{"formula": "monoclinic Pt3Ni4Co2", "sg": "#12", "xc": "r2SCAN+rVV10", "DOS near EF (about ±0.4 eV) [states/eV per atom]": 0.877, "spin polarisation in the vicinity of the Fermi level [%]": -64.93, "largest single-site spin moment (m_max) [μ_B]": 2.140, "formation energy referenced to the P-3m1 phases of Ni2Pt and Co2Pt [meV/atom]": -17.28}
{"formula": "hexagonal SnCuZr4C2", "sg": "#187", "xc": "DFT-PBEsol", "DOS near EF (about ±0.2 eV) [states/eV per atom]": 0.657}
{"formula": "rhombohedral TlRb2CsCl6", "sg": "#146", "xc": "DFT-PBEsol", "static k value": 6.3}
{"formula": "tetragonal InKFr2H2F4", "sg": "#139", "case": "on the lattice of Fr2KBiH2F4", "xc": "MS-PBEl", "theoretical lowest direct bandgap [eV]": 5.010}
{"formula": "BaSrCdP2", "sg": "Cmc21", "xc": "DFT-PBEsol", "theoretical lowest direct bandgap [eV]": 0.895}
{"formula": "MoNi4", "sg": "I4/m", "case": "+1.5% biaxial strain in the (001) plane", "xc": "DFT-r2SCAN", "strain perpendicular to the (001) plane [%]": -1.916}
{"formula": "CaZnGeSe4", "sg": "I-4", "xc": "DFT (LDA)", "average volume per atom [Å³ per atom]": 24.9}
{"formula": "tetragonal SnPd2Rh", "sg": "#123", "xc": "MACE-MPA-0 (machine-learned potential)", "remark": "without LO-TO splitting", "maximum zone-center phonon frequency (no LO-TO splitting) [1/cm]": 192}
{"formula": "tetragonal TaPO5", "sg": "#129", "xc": "DFT-r2SCAN", "E_f [eV/atom]": -2.79}
{"formula": "Ba3CdN2O", "sg": "P4/mmm", "xc": "OFR2", "remark": "doubtful", "hole effective mass (harmonic mean over directions) [m₀]": 0.634}
{"formula": "tetragonal Sn3CdS4", "sg": "#123", "xc": "DFT-HSE06", "bulk modulus [GPa]": 58}
{"formula": "theta-Al2O3", "experiment": "Al2O3 (corundum, R-3c): highest zone-centre phonon = 751 cm⁻¹ (ceramic, Raman backscattering)", "xc": "DFT-r2SCAN", "remark": "without LO-TO splitting", "maximum zone-center phonon frequency (no LO-TO splitting) [1/cm]": 843}
{"formula": "tetragonal AuRh2Zr", "sg": "#123", "case": "on the lattice of ZrRh2Cu", "xc": "DFT-PBEsol", "remark": "without LO-TO splitting", "maximum zone-center phonon frequency (no LO-TO splitting) [1/cm]": 245}
{"formula": "SnPtO4", "sg": "Fdd2", "xc": "WC", "average volume per atom [Å³ per atom]": 11.5}
{"formula": "monoclinic GaLaOSeS", "sg": "#11", "xc": "r2SCAN+D3(BJ)-ATM", "one-third of the trace of the high-frequency dielectric tensor": 6.779, "directionally averaged long-wavelength refractive index": 2.604}
{"formula": "orthorhombic VMgO3", "sg": "#63", "xc": "PBEsol+U", "magnetic moment [μB/atom]": 0.20}
{"formula": "orthorhombic InAuNi", "sg": "#74", "case": "+2% uniaxial strain along [010]", "xc": "MACE-MPA-0 (machine-learned potential)", "average volume per atom [Å³ per atom]": 19.1}
{"formula": "monoclinic AlIn3N2As2", "sg": "#8", "case": "on the lattice of Ga3AlN2As2", "xc": "DFT-PBEsol", "remark": "without LO-TO splitting", "maximum zone-center phonon frequency (no LO-TO splitting) [1/cm]": 646}
{"formula": "tetragonal AlAuNb", "sg": "#107", "xc": "PET-OMAD-S (machine-learned potential)", "bulk modulus [GPa]": 157}
{"formula": "TaNb2Cr2Mo", "sg": "Cmmm", "xc": "DFT-r2SCAN", "E_f [eV/atom]": 0.17}
{"formula": "tetragonal AlGaIn2As4", "sg": "#115", "case": "on the lattice of In2GaAlSb4", "xc": "DFT-r2SCAN", "mean nearest-neighbor separation [Å]": 2.719, "average nearest-neighbor distance at the 4-coordinate As site [Å]": 2.753}
{"formula": "Mn2CdHgS3Se", "sg": "Pm", "case": "on the lattice of Zn2CdHgS3Se", "xc": "DFT-HSE06", "largest single-site spin moment (m_max) [μ_B]": 4.460}
{"formula": "Ag2H6As2IBr", "sg": "Pm", "xc": "DFT-r2SCAN", "lowest ω_opt(Γ) (< 0 if imaginary) [1/cm]": 16.89, "one-third of the trace of the high-frequency dielectric tensor": 3.869, "directionally averaged long-wavelength refractive index": 1.967}
{"formula": "cubic double perovskite NbAlSr2O6", "case": "+2% biaxial strain in the (001) plane", "xc": "DFT-HSE06", "average volume per atom [Å³ per atom]": 12.0}